Within r²SCAN, zinc-blende GeC in F-43m is found to have a mean atomic volume of 11.9 A^3/atom. Within PBE+D3(BJ), W3MoS8 in Pmm2 (biaxially strained by -0.5% in the (010) plane) is found to have a mean atomic volume of 17.2 A^3/atom. Within GGA-PBEsol, Ag4SrSe2I2 in P4/mmm is found to have a mean atomic volume of 29.2 A^3/atom. PtSn3S5Se3 in Pm was studied in MACE-MPA-0+D3(BJ) (machine-learned potential), where its mean atomic volume equals 22.5 A^3/atom. Within LDA, Mo2SSe3 in P-3m1 is found to have a mean atomic volume of 19.0 A^3/atom. When CsI (Pm-3m) is measured, the volume is 47.62 Å³/atom (diffraction). Within LDA, NaCl-type CsI is found to have a mean atomic volume of 52.5 A^3/atom. Cd2Zn3SeTe4 in R3m (ε_[1-100] = -0.8%, uniaxial) was studied in MACE-MPA-0 (machine-learned potential), where its mean atomic volume equals 31.1 A^3/atom. Sn3C3Si2 in P3m1 was studied in PET-MAD-S 1.6 (machine-learned potential), where its mean atomic volume equals 16.7 A^3/atom. Measurements on HfO2 (P21/c) find a volume of 11.53 Å³/atom (diffraction). Within rSCAN, HfO2 in P42/nmc is found to have a mean atomic volume of 10.9 A^3/atom. In2ScGa2AlN6 in Cm (ε_[001] = -0.5%, uniaxial) was studied in GGA-PBEsol, where its mean atomic volume equals 12.9 A^3/atom. Zr2AgC in P63/mmc was studied in GGA-PBEsol, where its mean atomic volume equals 16.8 A^3/atom. Within GGA-PBEsol, WMoSe6 in Amm2 is found to have a mean atomic volume of 29.5 A^3/atom. Measurements on MnFeAs (P-62m) find a volume of 13.38 Å³/atom (diffraction). MnFeAs in P-62m was studied in PET-OMat-S (machine-learned potential), where its mean atomic volume equals 13.1 A^3/atom. Within PET-OMat-S (machine-learned potential), MnCdC2O6 in R-3 is found to have a mean atomic volume of 11.4 A^3/atom. Nb3CS2 in P-3m1 was studied in GGA-PBEsol, where its mean atomic volume equals 14.0 A^3/atom. Within GGA-PBE, Al4As3Sb in R3m is found to have a mean atomic volume of 25.1 A^3/atom. Cd2STe in P-4m2 was studied in LDA, where its mean atomic volume equals 28.7 A^3/atom. In experiments on FeSe2 (Pnnm), the volume is 16.58 Å³/atom (diffraction). Within PET-OMat-S (machine-learned potential), marcasite-type FeSe2 is found to have a mean atomic volume of 16.6 A^3/atom. Within GGA-PBE, V4CN3 in P3m1 (-0.75% uniaxial strain along [11-20]) is found to have a mean atomic volume of 10.9 A^3/atom. FeCoPdCu in Pmmm was studied in GGA-PBEsol, where its mean atomic volume equals 12.1 A^3/atom. Measurements on Li2CO3 (C2/c) find a volume of 9.88 Å³/atom (diffraction). zabuyelite (Li2CO3) was studied in PBE+D4, where its mean atomic volume equals 10.0 A^3/atom. BaSrTi2O6 in I4mm was studied in MACE-MPA-0+D3(BJ) (machine-learned potential), where its mean atomic volume equals 12.5 A^3/atom. Within CHGNet 0.3.0 (machine-learned potential), HFeS2 in Cmcm is found to have a mean atomic volume of 13.9 A^3/atom. When InN (P63mc) is measured, the volume is 15.39 Å³/atom (diffraction). Within GGA-PBE, B1 InN (initial structure: rock salt) is found to have a mean atomic volume of 13.0 A^3/atom.